First-principles data

* HgBa2CoO4 in P4/mmm, +1.5% uniaxial strain along [100], other dimensions held: DFT (PBEsol) net magnetic moment 0.23 μB per atom
* VTi2HfO8 in P2, -0.8% biaxial strain in the (010) plane: HSE06 hybrid DFT net magnetic moment 0.08 μB per atom
* Ni2CoFe5B8 in Pm, +1% uniaxial strain along [100]: DFT (PBEsol) net magnetic moment 0.24 μB per atom
* CoNi2GeAl2 in P4mm, +2.4% uniaxial strain along [110]: WC net magnetic moment 0.10 μB per atom
* Co4Cr3CaO12 in Im-3: r2SCAN meta-GGA net magnetic moment 0.80 μB per atom
* CrFeCoSi in F-43m, at 10 GPa: DFT-LDA net magnetic moment 0.45 μB per atom [experiment: CrFeCoSi (alloy, Fm-3m) at ambient pressure: saturation moment per atom 0.705 μB (saturation magnetization)]
* NiCo2VSi2 in Pmc2_1, +1.6% biaxial strain in the (001) plane: DFT-LDA net magnetic moment 0.32 μB per atom
* CoAgCu2 in Pmm2, +1.6% uniaxial strain along [001], other dimensions held: DFT-LDA net magnetic moment 0.36 μB per atom
* brucite-type H2CoO2, -1% biaxial strain in the (0001) plane: r2SCAN meta-GGA net magnetic moment 0.60 μB per atom
* γ-elemental iron: PW91 (remark: not the ground state) net magnetic moment 1.01 μB per atom [experiment: Fe (fcc, Fm-3m): saturation moment per atom 2.5 μB (film, metastable fcc, epitaxial, high-spin, lattice constant 3.65 A)]
* MnFeNaO4 in Imma: DFT (PBE) (remark: not the ground state) net magnetic moment 1.03 μB per atom
* NiPdMnFe in Pmmm, on the lattice of FePtPdNi: DFT (PBE) net magnetic moment 1.88 μB per atom